{"compound": "VCr7", "space_group": "I4/mmm", "method": "GGA-PBEsol", "minimum optical phonon frequency ω_min at the Γ point (imaginary modes negative) [1/cm]": 191.8}
{"compound": "LiFeO2", "space_group": "I41/amd", "method": "r²SCAN", "remark": "doubtful: it includes the strain energy of another functional's geometry", "formation energy [eV atom⁻¹]": -1.83, "lab value": "LiFeO2 (alloy, Fm-3m): formation enthalpy = -750.7 kJ/mol (solution calorimetry)"}
{"compound": "BaZnAlGa2 intermetallic", "space_group": "Imm2", "method": "HSE", "formation energy [eV atom⁻¹]": -0.39}
{"compound": "tungsten silicide", "space_group": "Pnma", "method": "MS0", "formation energy [eV atom⁻¹]": -0.12, "lab value": "WSi2 (tetragonal, I4/mmm): formation enthalpy = -92.9 kJ/mol"}
{"compound": "magnesium chromium thallium boride (Mg2CrTl5B2)", "space_group": "P4/mbm", "method": "GGA-PBE", "formation energy [eV atom⁻¹]": 0.71}
{"compound": "chromium selenide bromide", "space_group": "C2/m", "system": "magnetic ordering: 120° spiral", "method": "r²SCAN+rVV10", "magnetic moment per atom [μ_B/atom]": 0.00}
{"compound": "AuAg", "space_group": "Pm-3m", "method": "LDA (VWN)", "electronic density of states near the Fermi level (within about 0.2 eV) [states/eV per atom]": 0.295}
{"compound": "HgCdSeTe", "space_group": "P3m1", "system": "+1.2% uniaxial strain along [1-100]", "method": "HSE", "calculated band gap E_g [eV]": 0.18}